When the bismuth tantalum oxide BiTaO4 (Pnc2, No. 30) is calculated with r²SCAN+D3(BJ)-ATM (remark: doubtful: it includes the strain energy of another functional's geometry), the formation energy from the elements is -2.39 eV/atom.
When intermetallic Cr2Co (Fd-3m, No. 227) (-1.5% biaxial strain in the (111) plane) is calculated with HSE06, the strain energy is 8.408 meV per atom and the mean in-plane stress (negative in compression) is -8.090 GPa.
We ran r2SCAN on intermetallic BaRhInSn (R3m, No. 160) and found that its mass density is 6.900 g/cc, its mean NN distance is 2.876 Å, its lattice parameter a is 4.662 Å, its c-axis length is 18.17 Å and its ⟨dNN⟩ (Rh site, 6-fold coordination) is 2.779 Å.
We ran HSE06+BSE on the cesium potassium lead fluoride CsKPbF6 (P3m1, No. 156) and found that its ground-state direct-exciton binding energy is 2.803 eV, its lowest bright exciton energy is 3.366 eV and its real part of the complex refractive index at 589 nm with excitonic effects is 1.648.
When the barium yttrium oxide BaY2O4 (Fd-3m, No. 227) is calculated with r2SCAN, the lattice parameter a is 9.956 Å, the mass density is 5.103 g/cc, the mean NN distance is 2.332 Å and the average nearest-neighbor distance around Ba (CN = 4) is 2.511 Å.
We ran PBEsol on Fe3Pt3Sb2As (P-6) (remark: without LO-TO splitting) and found that its top zone-centre optical mode is 250 cm-1.
When Zr2CoIr3In2 (C222) (+3% biaxial strain in the (010) plane, other dimensions held) is calculated with HSEsol, the theoretical energy band gap is 0.00 eV.
When the manganese palladium oxide MnPd2O6 (P-31m, No. 162) is calculated with rVV10, the magnetic moment is 0.33 μB/atom.
When the zirconium nitride Zr3N (R-3c, No. 167) is calculated with MACE-MPA-0 (machine-learned potential), the softest optical mode frequency at q = 0 (negative if unstable) is 91.37 cm-1.
We ran PBEsol on Cs2RbAgF4 (Immm) and found that its V/N is 22.5 Å3/atom.
We ran BEEF-vdW on intermetallic BaPd2Ga (R-3m, No. 166) and found that its DOS within ~0.2 eV of EF is 0.499 states/eV per atom and its average electron speed at the Fermi level is 5.154 10⁵ m/s.
When the strontium calcium arsenide SrCa2As2 (P-3m1, No. 164) (+2.4% biaxial strain in the (0001) plane) is calculated with PBEsol (remark: without LO-TO splitting), the top zone-centre optical mode is 203 cm-1.
When the lanthanum mercury bismuth oxide LaHgBiO (P4/nmm, No. 129) is calculated with PBEsol (remark: without LO-TO splitting), the top zone-centre optical mode is 329 cm-1.
When ordered Cd0.2Hg0.2Zn0.6S (R3m, No. 160) is calculated with r2SCAN (remark: doubtful: the k-mesh, or the interpolation on it, may be too coarse), the c-axis κ_lat at room temperature is 0.787 W/m-K.
We ran PET-OMat-S (machine-learned potential) on MgTiFe4 (F-43m) and found that its bulk modulus B0 is 112 GPa.
When ordered Hg0.125Zn0.875S0.75Se0.25 (P3m1, No. 156) is calculated with r2SCAN, the mass density is 4.965 g/cc, the mean NN distance is 2.359 Å, the lattice parameter a is 3.894 Å, the c-axis length is 25.69 Å and the ⟨dNN⟩ (Hg site, 4-fold coordination) is 2.521 Å.
When θ-Al2O3 (C2/m, No. 12) (+2.4% uniaxial strain along [100]) is calculated with r2SCAN, the V/N is 9.5 Å3/atom. Experimentally, unstrained Al2O3 (C2/m) has a volume of 9.37 Å³/atom (diffraction).
We ran PET-OMat-S+D3(BJ) (machine-learned potential) on MgGa2SnO6 (P-3m1) (remark: without LO-TO splitting) and found that its top zone-centre optical mode is 781 cm-1.
When intermetallic TiAu2Cu (P4mm, No. 99) is calculated with r2SCAN, the intraband plasma energy for polarisation parallel to the c axis is 4.121 eV, the direction-averaged ρλ is 14.25 10⁻¹⁶ Ω m², the ρλ perpendicular to the c-axis is 13.90 10⁻¹⁶ Ω m² and the ρ0 × λ (∥ c) is 15.00 10⁻¹⁶ Ω m².
We ran r2SCAN on MgZn2O3 (Cmc21) and found that its V/N is 11.8 Å3/atom.
When intermetallic Sr8RuRh3 (Pm-3m, No. 221) is calculated with PBEsol, the bulk modulus B0 is 35 GPa.
We ran PBEsol on the scandium silver oxide ScAgO2 (P6_3/mmc, No. 194) (-0.5% biaxial strain in the (0001) plane) and found that its softest optical mode frequency at q = 0 (negative if unstable) is 37.88 cm-1, its isotropic average of the lattice thermal conductivity tensor at room temperature is 21.84 W/m-K, its phonon thermal conductivity κph in the plane normal to c at room temperature is 17.95 W/m-K, its c-axis κ_lat at room temperature is 29.62 W/m-K and its average lattice thermal conductivity of the isotopically pure crystal at room temperature is 21.93 W/m-K.
When SnGeSi (C2/m, No. 12) (-2.4% biaxial strain in the (100) plane) is calculated with HSE06, the theoretical energy band gap is 0.32 eV.
We ran PBEsol+D3(BJ) on Ga4AsP2Sb (I-4) and found that its harmonic average of the effective mass of holes over crystal directions is 0.170 m_e and its energy relative to the composition-weighted average of Ga4P3Sb and Ga4As3Sb in their I-42m forms is -3.034 meV per atom.